Computed values

Calculations on rhombohedral Al7Pb (R-3m, rhombohedral) with DFT-r2SCAN yield a cell volume per atom of 18.5 Å3/atom.
With PET-OMAD-S (machine-learned potential), we obtain for tetragonal HZO (P-4m2, tetragonal) a cell volume per atom of 11.0 Å3/atom.
Calculations on hcp Mg (P63/mmc) (started as hcp) with PET-OMat-S (machine-learned potential) yield a cell volume per atom of 22.7 Å3/atom. When it is measured, the volume is 23.24 Å³/atom (diffraction).
Calculations on tetragonal SnTiS4 (I-4, tetragonal) (uniaxially strained by +1.5% along [001]) with PET-OMAD-S (machine-learned potential) yield a cell volume per atom of 25.6 Å3/atom.
With rVV10, we obtain for trigonal Ta3WSe4Te4 (P3m1, trigonal) (uniaxially strained by +1.5% along [0001]) a cell volume per atom of 25.5 Å3/atom.
Calculations on RuAl2 (I4/mmm) (-1% biaxial strain in the (001) plane) with DFT-PBEsol yield a cell volume per atom of 13.6 Å3/atom.
Calculations on rhombohedral SnPt2Re2Sb (R3m, rhombohedral) with DFT-PBEsol yield a cell volume per atom of 19.2 Å3/atom.
Calculations on Nb2S3Se (P3m1) (at 1.5 GPa) with GFN1-xTB (tight binding) yield a cell volume per atom of 16.0 Å3/atom.
With PET-OMat-S (machine-learned potential), we obtain for orthorhombic CrTi2Zr2N5 (Immm, orthorhombic) (uniaxially strained by +1.5% along [100]) a cell volume per atom of 10.7 Å3/atom.
Calculations on fluorite-type nickel disilicide with DFT-PBE yield a cell volume per atom of 13.5 Å3/atom. When NiSi2 (Fm-3m) is measured, the volume is 13.17 Å³/atom (diffraction).
Calculations on antifluorite Rb2Se (Fm-3m) with DFT-PBEsol yield a cell volume per atom of 42.0 Å3/atom. As measured, Rb2Se (Fm-3m) has a volume of 42.97 Å³/atom (diffraction).
With r2SCAN+D3(BJ), we obtain for monoclinic TiZrHf2S2Se6 (Cm, monoclinic) ((100)-plane biaxial strain: +0.75%) a cell volume per atom of 24.0 Å3/atom.
Calculations on ZnSnO2 (Pmm2) with PBE+D3(BJ) yield a cell volume per atom of 16.4 Å3/atom.
With PBE+D3(BJ), we obtain for trigonal Bi5SbTe6 (P3m1, trigonal) ((0001)-plane biaxial strain: +0.75%) a cell volume per atom of 33.4 Å3/atom.
With DFT-PBEsol, we obtain for trigonal SnGe2SeTe2 (P3m1, trigonal) ((0001)-plane biaxial strain: -1.5%) a cell volume per atom of 25.8 Å3/atom.
Calculations on trigonal Ca2HgCdS4 (P3m1, trigonal) with DFT-PBE yield a cell volume per atom of 28.9 Å3/atom.